Calculated properties

3R-CuO2Y, under biaxial strain of -1% in the (11-20) plane by DFT (PBEsol) (remark: without LO-TO splitting) => maximum zone-center phonon frequency (no LO-TO splitting) 691 cm^-1
Y2BiSbSe6 (Pm) by DFT (PBEsol) (remark: without LO-TO splitting) => maximum zone-center phonon frequency (no LO-TO splitting) 203 cm^-1
AgAuPd2Sc2 (Amm2) by PET-MAD-S 1.6 (machine-learned potential) (remark: without LO-TO splitting) => maximum zone-center phonon frequency (no LO-TO splitting) 241 cm^-1
Ge5P6Si (Cm) by rVV10 (remark: without LO-TO splitting) => maximum zone-center phonon frequency (no LO-TO splitting) 443 cm^-1
Br6Tl2Zr (C2/m) by PET-MAD-S 1.6 (machine-learned potential) (remark: without LO-TO splitting) => maximum zone-center phonon frequency (no LO-TO splitting) 221 cm^-1
Al4As2PSb (P-4m2) by DFT (LDA) (remark: without LO-TO splitting) => maximum zone-center phonon frequency (no LO-TO splitting) 415 cm^-1
AsGaNa (C2/m), strained +2.25% in shear between [001] and [010] by hybrid DFT (HSE06) (remark: without LO-TO splitting) => maximum zone-center phonon frequency (no LO-TO splitting) 266 cm^-1
CuS (F-43m) by DFT (PBEsol) (remark: without LO-TO splitting) => maximum zone-center phonon frequency (no LO-TO splitting) 288 cm^-1 [experiment: CuS (P63/mmc): highest zone-centre phonon = 475 cm⁻¹ (film, Raman spectroscopy)]